Calculated properties

EuGa4 (I4/mmm, No. 139), (001)-plane biaxial strain: +3% by DFT (PBE) → volume per atom 22 Å^3/atom [measured: unstrained EuGa4 (I4/mmm): volume = 20.94 Å³/atom (diffraction)]
LaScAl2O6 (P4/mmm, No. 123) by r2SCAN+D3(BJ)-ATM → volume per atom 10 Å^3/atom
CoAuGa2Al2 (R-3m, No. 166) by DFT (r2SCAN) → volume per atom 17 Å^3/atom
SnHfO4 (Cmmm, No. 65) by AM05 → volume per atom 12 Å^3/atom